| compound | symmetry | case | method | remark | result | experiment |
|---|---|---|---|---|---|---|
| RbLa2Ag3Te8 | Cm | - | r²SCAN+rVV10 | - | volume per atom 33 Å³ per atom | - |
| Ho3Cd8 | R-3m | (0001) surface | r2SCAN | - | E_surf 1.0 J/m^2 | - |
| CuGeAsTe | R3m | - | Boltzmann equation in r²SCAN+rVV10 | - | relative coherence contribution to the lattice thermal conductivity at 300 K (BTE, r2SCAN) 0.39 %; mean fractional phonon linewidth at T = 300 K from r²SCAN Boltzmann transport calculations 0.84 % | - |
| ZnBe2Se3 | Cc | - | HSE06 | - | volume per atom 19 Å³ per atom | - |
| CrMn2SbO6 | P2_1/c | (100) surface plane | r²SCAN+U | - | E_surf 1.3 J/m^2 | - |
| Ba3Lu4O9 | R3 | - | TASK | - | calculated VBM–CBM gap 5.5 eV | band gap = 5.64 eV (powder, diffuse reflectance) |
| HfTe4 | P4/mcc | (110) surface plane | r²SCAN+rVV10 | - | E_surf 0.3 J/m^2 | - |
| rock-salt SnSb | Fm-3m | - | Eliashberg theory (on r²SCAN's linear response, with PBEsol's spin-orbit correction) | - | Sommerfeld constant from r2SCAN with any spin-orbit coupling correction included 3.24 mJ/(mol K²); anisotropic Migdal–Eliashberg critical temperature Tc (r²SCAN, SOC-corrected where applicable) 2.6 K; electron-phonon coupling constant λ 0.67; superconducting transition temperature from isotropic Eliashberg theory 2.6 K; r2SCAN pairing gap variation over the Fermi surface, with spin-orbit correction if any 34 %; intrinsic London penetration depth from r²SCAN, with any correction for spin-orbit coupling 30 nm | SnSb (alloy, R-3m): electron–phonon coupling constant = 0.52 (by McMillan's formula, inverted McMillan formula); SnSb (phase not stated): superconducting temperature = 2.3 K |
| ordered MgTe0.5Se0.5 | P-4m2 | - | r²SCAN+rVV10 | - | mass density 3.59 g cm⁻³; energy above the lowest-energy combination of other phases 32 meV per atom; atomization energy per atom 3.43 eV atom⁻¹ | - |
| sulvanite VCu3S4 | - | - | r2SCAN | - | κL along a at 300 K (BTE, r2SCAN) 8.70 W/(m K); κL along b at 300 K (r2SCAN, phonon BTE) 8.70 W/(m K); lattice thermal conductivity along the c axis at 300 K (BTE, r2SCAN) 8.70 W/(m K); thermal-conductivity-weighted median phonon mean free path at 300 K from r2SCAN BTE calculations 117.2 nm; Tr(κL)/3 of the isotopically pure material at 300 K (BTE, r2SCAN functional) 8.78 W/(m K); r2SCAN BTE 4ph share of heat-carrying phonon scattering at T = 300 K 11.1 % | - |
| corundum-type Ta2Mg4O9 | - | - | G0W0 with spin-orbit coupling | - | calculated VBM–CBM gap 6.9 eV | - |
| SnTi2 | P6_3/mmc | - | r²SCAN+rVV10 | - | E_f -0.4 eV atom⁻¹ | - |
| Zr8C2N3 | C2/m | - | r2SCAN | - | r2SCAN superconducting gap anisotropy on the Fermi surface 29 %; ξ0 (clean limit) 215 nm; r2SCAN London penetration depth λL in the clean limit 86 nm; electron–phonon coupling constant times mean square phonon energy in r2SCAN 544 meV²; logarithmic average phonon frequency ω_log in r2SCAN 24.7 meV | - |
| In3ZnSc4 | Im-3m | - | r2SCAN | - | mass density 5.72 g cm⁻³; energy above the lowest-energy combination of other phases 41 meV per atom; atomization energy per atom 3.58 eV atom⁻¹; total density of states (TDOS) at EF 0.60 per eV per atom | - |
| NbMn2 | P63/mmc | u: 5.7, j: 0.76, double counting: fixed, bands: r2scan, kelvin: 600, wavelength: 5000 | r²SCAN+DMFT at 600 K with U = 5.7 eV, J = 0.76 eV and a fixed double counting | - | calculated paramagnetic-state gap in the dynamical mean-field theory calculation of optical properties 0.0 eV; 5000 nm optical reflectivity within DMFT 85 %; optical absorption coefficient α at λ = 5000 nm (DMFT) 30.1 per μm; optical spectral weight ratio SW_DMFT/SW_band (0.5 eV cutoff) 93 %; fraction of incident solar energy absorbed by the flat metal surface in DMFT 32.8 %; daylight transmittance of a 10 nm film of the metal from dynamical mean-field theory 12 % | - |
| InAsS4 | P2/m | - | r²SCAN+rVV10 | - | magnetic moment per atom 0.0 μ_B/atom | - |
| Ga4Tb3Pr2 | Pnma | - | r²SCAN+rVV10 | 4f moments left out | magnetic moment per atom 0.0 μ_B/atom | - |
| ZrCe3O8 | P4/mmm | (100) surface plane | r2SCAN | - | E_surf 1.0 J/m^2 | - |
| RuCoSrO5 | C2/c | - | HSE06 with spin-orbit coupling where it matters, averaged at 300 K, over all directions | without spin-orbit coupling | direction-averaged hole mass from HSE06 2.16 m₀ | - |
| ordered Ga0.25Al1.75O3 | R-3 | - | r²SCAN+rVV10 | - | mass density 4.35 g cm⁻³; energy above the lowest-energy combination of other phases 7 meV per atom; atomization energy per atom 6.38 eV atom⁻¹ | - |
| fluorite hafnium oxide | - | - | BSE on r²SCAN | - | X-ray linear dichroism (XLD) at the oxygen K edge 0.00 Mb; E_CBM − E_peak for the first O K-edge XANES peak (BSE) 1.0 eV | - |
| cobalt gallate | Fd-3m | temperature: 300, mass of: Ga, mass: 52.0 | Boltzmann equation in r²SCAN+U, with Ga's mass set to 52 | - | average phonon linewidth-to-frequency ratio at 300 K from the r2SCAN+U Boltzmann transport equation with the mass of one element modified 1.44 %; interband tunnelling share of the lattice thermal conductivity at 300 K (Boltzmann equation, r²SCAN+U, modified mass for one element) 3.76 %; relative contribution of four-phonon processes to the scattering of heat-carrying modes at 300 K, from the r²SCAN+U Boltzmann transport equation with the atomic mass of one element modified 3.4 %; mean free path above which phonons carry half of the heat at 300 K (Boltzmann transport equation, r²SCAN+U, altered mass for one element) 136.0 nm | - |
| Ti2ZrSb | P4_2/mmc | start: r²SCAN | G₀W₀@r²SCAN | - | τe at 2 eV (G₀W₀) 3.9 fs; G₀W₀ IMFP for 2 eV electrons 0.8 nm; hot-hole lifetime at 2 eV (G0W0) 2.2 fs; inelastic mean free path (IMFP) of 2 eV holes from G₀W₀ 0.5 nm; G₀W₀ IMFP for 5 eV electrons 0.4 nm | - |
| Tl3KSe2 | C2/m | - | HSE06 | - | volume per atom 35 Å³ per atom | - |